NASICON-type LiTi2(PO4)3: theory against experiment

Volume
- lab: 12.11 Å³/atom (diffraction)
- calculated, r²SCAN+rVV10: 12.05 Å³/atom
- calculated, DFT-r2SCAN: 12.17 Å³/atom